triclinic copper tungstate
functional: DFT-r2SCAN
cell volume per atom: 11.1 A^3/atom
lab value: volume 11.02 Å³/atom (diffraction)

rhombohedral CdPtF6 (space group R-3, no. 148)
functional: DFT-r2SCAN
cell volume per atom: 13.8 A^3/atom
lab value: volume 13.82 Å³/atom (diffraction)

orthorhombic Rb2ZnSnSe4 (space group Fddd, no. 70)
functional: DFT-r2SCAN
cell volume per atom: 33.7 A^3/atom

monoclinic Ge2SbTe4 (space group C2/m, no. 12)
functional: r²SCAN+rVV10
cell volume per atom: 30.1 A^3/atom

KCu2NbSe4 (space group Ama2)
functional: r²SCAN+rVV10
cell volume per atom: 25.3 A^3/atom
lab value: volume 25.42 Å³/atom (diffraction)

monoclinic La8Zn7C8Sb (space group Cm, no. 8)
functional: DFT-r2SCAN
cell volume per atom: 20.7 A^3/atom

rhombohedral NbTeSe (space group R3m, no. 160)
functional: DFT-r2SCAN
cell volume per atom: 26.0 A^3/atom

Cu16In7RhO32 (space group C2)
functional: r²SCAN+U
cell volume per atom: 10.3 A^3/atom

Ba24FeSn7O40 (space group C2)
functional: DFT-r2SCAN
cell volume per atom: 19.0 A^3/atom

tetragonal Bi3O2S3 (space group I4/mmm, no. 139)
functional: r²SCAN+D4
cell volume per atom: 20.6 A^3/atom
lab value: volume 20.31 Å³/atom (diffraction)

monoclinic MnGeBr4 (space group C2/m, no. 12)
functional: r²SCAN+rVV10
cell volume per atom: 28.0 A^3/atom

cubic Ho3Fe5O12 (space group Ia-3d, no. 230)
functional: r²SCAN+U
cell volume per atom: 11.8 A^3/atom

rock-salt magnesium selenide (space group Fm-3m, no. 225)
functional: r²SCANh
cell volume per atom: 20.4 A^3/atom

FeNb3S6 (space group P6322)
functional: DFT-r2SCAN
cell volume per atom: 17.9 A^3/atom
lab value: volume 17.53 Å³/atom (diffraction)

KP3O8 (space group P-3)
functional: DFT-r2SCAN
cell volume per atom: 12.4 A^3/atom

YScSe3 (space group Cmcm)
functional: DFT-r2SCAN
cell volume per atom: 23.7 A^3/atom

triclinic Pt7Sn(SO4)8 (space group P-1, no. 2)
functional: DFT-HSE06
cell volume per atom: 15.5 A^3/atom

tetragonal AgCuHgSnTe4 (space group I-4, no. 82)
functional: r²SCAN+rVV10
cell volume per atom: 31.4 A^3/atom

Nb3NiSi3 (space group C2/m)
functional: DFT-PBEsol
cell volume per atom: 14.3 A^3/atom

chalcopyrite silver gallium selenide, ISPIN = 1
functional: r²SCAN+rVV10
cell volume per atom: 24.5 A^3/atom
lab value: AgGaSe2 (I-42d): volume 24.42 Å³/atom (diffraction)

triclinic Bi4Ru6O19 (space group P1, no. 1)
functional: DFT-r2SCAN
cell volume per atom: 12.5 A^3/atom

hexagonal YPt3Al2 (space group P63/mmc, no. 194)
functional: DFT-r2SCAN
cell volume per atom: 17.1 A^3/atom

Ca2Eu2In2N (space group I41/amd)
functional: DFT-r2SCAN
cell volume per atom: 25.9 A^3/atom

cubic FeGa4 (space group Im-3m, no. 229)
functional: DFT-r2SCAN
cell volume per atom: 17.0 A^3/atom